Q: What does DFT-PBE give for Lu2CoAl8 (P4/mmm, #123) (at 3 GPa)?
A: The density of states within about 0.4 eV of the Fermi level is 0.306 states/eV per atom.

Q: What does rSCAN give for CrWN2 (P-62m, #189)?
A: The density of states within about 0.4 eV of the Fermi level is 0.326 states/eV per atom, the spin polarisation near the Fermi level is 63.44 % and the largest spin moment on one atom is 2.260 μB.

Q: What does DFT-PBEsol give for TiNbN2 (C2/m) (-3% biaxial strain in the (001) plane)?
A: The density of states within about 0.4 eV of the Fermi level is 0.419 states/eV per atom, the energy relative to the unstrained cell is 32.22 meV/atom and the mean in-plane stress, positive in tension is -17.84 GPa.

Q: What does LDA (VWN) give for ScMn6Sn6 (P6/mmm, #191) (spins ferromagnetic)?
A: The density of states within about 0.4 eV of the Fermi level is 0.602 states/eV per atom, the spin polarisation near the Fermi level is -9.12 % and the largest spin moment on one atom is 2.196 μB.
Experiment gives ScMn6Sn6 (P6/mmm) an ordered moment of 2.15 μB (for Mn, roughly, at 2 K, by neutron diffraction).

Task: estimate the DFT-PBEsol result for Zr2TiMoSi8 (P2, #3).
Answer: density of states within about 0.4 eV of the Fermi level 0.291 states/eV per atom

Task: estimate the DFT-PBEsol result for Hf2CN (R-3m).
Answer: density of states within about 0.4 eV of the Fermi level 0.222 states/eV per atom

Q: What does DFT (LDA) give for NiAuAg6In4 (Cm, #8) (+2% biaxial strain in the (010) plane)?
A: The density of states within about 0.4 eV of the Fermi level is 0.368 states/eV per atom.

Task: estimate the DFT (LDA) result for Ag12Sn3Sb (Pmm2, #25).
Answer: density of states within about 0.4 eV of the Fermi level 0.266 states/eV per atom

Q: What does rev-vdW-DF2 give for Ta2Mo2SeTe7 (P3m1)?
A: The density of states within about 0.4 eV of the Fermi level is 0.449 states/eV per atom.

Task: estimate the DFT-PBE result for BaFe2S3 (Cmcm, #63) (+0.75% uniaxial strain along [100]) (remark: doubtful).
Answer: density of states within about 0.4 eV of the Fermi level 0.664 states/eV per atom, energy relative to the unstrained cell 0.194 meV/atom and uniaxial stress, positive in tension 0.529 GPa

Task: estimate the DFT-PBEsol result for NbV3O8 (P2/m, #10) (+3.6% shear strain between [100] and [010]).
Answer: density of states within about 0.4 eV of the Fermi level 0.497 states/eV per atom, spin polarisation near the Fermi level 82.55 %, largest spin moment on one atom 1.059 μB, energy relative to the unstrained cell 4.738 meV/atom and shear stress 4.107 GPa

Q: What does DFT-r2SCAN give for NbSSe (P-3m1, #164) (P-3m1 order with 10% unlike pairs) (remark: doubtful)?
A: The density of states within about 0.4 eV of the Fermi level is 0.666 states/eV per atom.

Task: estimate the DFT-PBEsol result for Mo3Ru3Al5 (Cm, #8).
Answer: density of states within about 0.4 eV of the Fermi level 0.729 states/eV per atom

Task: estimate the PBEsol+D3(BJ) result for Au3Ag4In5 (Cm, #8) (-2.25% biaxial strain in the (010) plane).
Answer: density of states within about 0.4 eV of the Fermi level 0.291 states/eV per atom

Task: estimate the DFT-PBE result for Ti3VO8 (Immm) (remark: doubtful).
Answer: density of states within about 0.4 eV of the Fermi level 0.278 states/eV per atom and spin polarisation near the Fermi level 89.09 %

Q: What does DFT-r2SCAN give for Hf2Zr3VN6 (C2, #5) (+3% uniaxial strain along [010], other dimensions held)?
A: The density of states within about 0.4 eV of the Fermi level is 0.359 states/eV per atom, the energy relative to the unstrained cell is 13.03 meV/atom and the uniaxial stress, positive in tension is 11.89 GPa.

Q: What does DFT-PBEsol give for Ta4Ti3C7 (Cm, #8) (-3% biaxial strain in the (001) plane, other dimensions held)?
A: The density of states within about 0.4 eV of the Fermi level is 0.281 states/eV per atom and the mean in-plane stress, positive in tension is -26.39 GPa.

Task: estimate the DFT-PBE result for Pt4SSe4Te3 (P3m1, #156) (remark: doubtful: the average over energy may be far from the value at the Fermi level itself, and can even change the other way).
Answer: density of states within about 0.4 eV of the Fermi level 0.317 states/eV per atom

Task: estimate the DFT-PBE result for ferberite (FeWO4) (P2/c, #13) (+2% uniaxial strain along [001]) (remark: doubtful).
Answer: density of states within about 0.4 eV of the Fermi level 0.468 states/eV per atom and spin polarisation near the Fermi level -99.60 %

Task: estimate the DFT-PBEsol result for NdMo6S8 (R-3).
Answer: density of states within about 0.4 eV of the Fermi level 0.704 states/eV per atom, spin polarisation near the Fermi level 46.43 % and largest spin moment on one atom 3.044 μB

Task: estimate the rSCAN result for NbSi5C3Ge3 (P3m1, #156) (+3.6% biaxial strain in the (0001) plane).
Answer: density of states within about 0.4 eV of the Fermi level 0.241 states/eV per atom

Q: What does DFT (LDA) give for NbWMo2S8 (Cm, #8) (at 4.5 GPa) (remark: doubtful)?
A: The density of states within about 0.4 eV of the Fermi level is 0.235 states/eV per atom.

Task: estimate the DFT (LDA) result for TaSn4S10 (P-3m1, #164) (-1.6% uniaxial strain along [1-100]).
Answer: density of states within about 0.4 eV of the Fermi level 0.166 states/eV per atom

Task: estimate the DFT (LDA) result for IrRh2Al3 (C2/m, #12) (-2.4% biaxial strain in the (001) plane) (remark: doubtful: the average over energy may be far from the value at the Fermi level itself, and can even change the other way).
Answer: density of states within about 0.4 eV of the Fermi level 0.274 states/eV per atom